Calculated properties

Crystal & Symmetry & Theory & Volume [Å^3/atom] & experiment \\
\hline
bcc Ag & - & PBE & 18 & Ag (Fm-3m): volume 17.05 Å³/atom (293 K, diffraction) \\
AsGa$_{4}$N$_{3}$ & No. 156 & PBEsol & 14 & - \\
BaSeTe & No. 9 & MACE-MPA-0 (machine-learned potential) & 39 & - \\
rock-salt HgSe & - & PBEsol & 23 & HgSe (F-43m): volume 28.07 Å³/atom (diffraction) \\